With DFT-r2SCAN, we obtain for RhCuZnIn (space group F4̄3m) a volume of 15 A^3/atom.
Calculations on NaNi4S2 (space group Cmmm) with DFT-r2SCAN yield a volume of 14 A^3/atom.
Calculations on CuPd₄Se₈ (space group F4̄3m) with DFT-r2SCAN yield a volume of 22 A^3/atom.
Calculations on Rb₄Mg₃F₁₀ (space group I4/mmm) with DFT-r2SCAN yield a volume of 15 A^3/atom.
With r2SCAN+rVV10, we obtain for GeCl4 (space group P21/c) a volume of 28 A^3/atom. Experimentally, it has a volume of 29.76 Å³/atom (193 K, diffraction).
With r2SCAN+U, we obtain for MgFe(SeO₄)₂ (space group I4̄m2) a volume of 12 A^3/atom.
With DFT-r2SCAN, we obtain for Ba3Pd9Sn2 (space group Immm) a volume of 23 A^3/atom.
Calculations on Zr3FeGa3 (space group C2/m) with DFT-r2SCAN yield a volume of 18 A^3/atom.
With r2SCAN+U, we obtain for CaCoNpO₆ (space group P3̄1c) a volume of 13 A^3/atom.
Calculations on Rb₃La₃HfTe₈ (space group R3̄m) with r2SCAN+rVV10 yield a volume of 41 A^3/atom.
Calculations on CaLa2Ir (space group R-3m) with DFT-r2SCAN yield a volume of 38 A^3/atom.
With r2SCAN+rVV10, we obtain for Ac2NI3 (space group C2/m) a volume of 36 A^3/atom.
With r2SCAN+U, we obtain for MgMnSi2O6 (space group Pbca) a volume of 11 A^3/atom.
With DFT-r2SCAN, we obtain for FePd₂Pt₅ (space group I4/mmm) a volume of 15 A^3/atom.
With DFT-r2SCAN, we obtain for VNi₂ (space group Cmcm) a volume of 11 A^3/atom. As measured, VNi2 (Immm) has a volume of 11.57 Å³/atom (diffraction).
Calculations on ScPd5Pt6 (space group Immm) with DFT-r2SCAN yield a volume of 15 A^3/atom.
With DFT-r2SCAN, we obtain for Zr₂NbRu₅Si₂ (space group P4/mbm) a volume of 15 A^3/atom.
With r2SCAN+rVV10, we obtain for C₁₆H₁₁NO₂ (space group P1̄) a volume of 9 A^3/atom.
Calculations on half-Heusler YPdBi with DFT-r2SCAN yield a volume of 25 A^3/atom.
Calculations on CsAgMnSe₂ (space group I4̄m2) with r2SCAN+rVV10 yield a volume of 27 A^3/atom.
With r2SCAN+rVV10, we obtain for La₄As₃F (space group Cmmm) a volume of 27 A^3/atom.
With DFT-r2SCAN, we obtain for RbK₃O(NO₂)₂ (space group Immm) a volume of 20 A^3/atom.
Calculations on MgNbRuIn (space group F4̄3m) with DFT-r2SCAN yield a volume of 17 A^3/atom.
Calculations on K₃AgMo₂O₈ (space group P3̄m1) with DFT-r2SCAN yield a volume of 17 A^3/atom.